Q: What does r²SCAN give for a (0001)-oriented surface of trigonal K2Hf6N3S6 in #162?
A: The E_surf is 0.37 J m-2.

Task: estimate the r2SCAN+rVV10 result for tetragonal Hf2CuGe3Te in #129.
Answer: shear elastic modulus 52 GPa and modulus of elasticity 123 GPa

Task: estimate the HSE result for monoclinic ordered FeAs0.25P0.75 in #6.
Answer: calculated band gap 0.00 eV

Q: What does r2SCAN+D3 give for hexagonal tricesium monoxide (Cs3O) in #193?
A: The formation energy from the elements is -0.90 eV per atom.

Task: estimate the r²SCAN result for a (210)-oriented surface of cubic MoRe2Al in #225.
Answer: E_surf 3.08 J m-2

Task: estimate the GGA-PBEsol result for monoclinic Pt4Si3As in #4.
Answer: crystal density 12.49 g cm⁻³, decomposition energy (negative if stable) 114 meV per atom and N(EF) 0.31 per eV per atom

Q: What does r²SCAN give for rhombohedral Sc6B8NF in #160 (remark: the magnetic order is undecided)?
A: The maximum magnetic moment on an individual atom is 0.18 μB, the magnetisation μ0M is 0.02 T, the absolute spin polarisation at the Fermi level is 2 % and the E(lowest non-FM order) − E(FM) is -0.1 meV per magnetic atom.

Task: estimate the r²SCAN result for monoclinic RuPdSi2 in #4.
Answer: bulk modulus 218 GPa

Task: estimate the r²SCAN result for monoclinic PaCN in #12.
Answer: shear elastic modulus 85 GPa and modulus of elasticity 220 GPa

Q: What does r²SCAN give for hexagonal Hf5Ru8Pt15B4 in #187?
A: The formation energy from the elements is -0.70 eV per atom.

Q: What does r²SCAN give for hexagonal Mn3Fe2Si3 in #193?
A: The net magnetization is 1.61 μB/atom.

Task: estimate the r²SCAN result for tetragonal Y3N5 in #123.
Answer: bulk modulus 83 GPa

Q: What does r²SCAN give for monoclinic Gd4TiO4Se4 in #12?
A: The volume is 19.7 Å³/atom.
As measured, it has a volume of 19.56 Å³/atom (diffraction).

Q: What does HSE give for hexagonal Ba10V6O25 in #174?
A: The net magnetization is 0.00 μB/atom.

Q: What does HSE give for triclinic Ag4Nb5MoO15F5 in #1?
A: The calculated band gap is 2.70 eV.

Q: What does r²SCAN give for monoclinic BiRuO4 in #14?
A: The volume is 12.6 Å³/atom.